DFT results

Q: What does r2SCAN give for fluorite-type AuIn₂?
A: The resistivity at 300 K is 7.9 μΩ cm.
When it is measured, the resistivity is 8 μΩ cm (295 K, quoted from Jan et al.).

Task: estimate the PBE result for RuAgRh2 (P3m1).
Answer: density of states within about 0.2 eV of the Fermi level 1.431 states/eV per atom and mean Fermi velocity 2.836 10⁵ m/s

Task: estimate the PET-OMAD-S (machine-learned potential) result for C₂Hf₂NZr (No. 164).
Answer: bulk modulus 236 GPa

Q: What does PBEsol give for delta-titanium nitride?
A: The volume is 9.3 Å³ per atom.
Experiment gives it a volume of 9.51 Å³/atom (diffraction).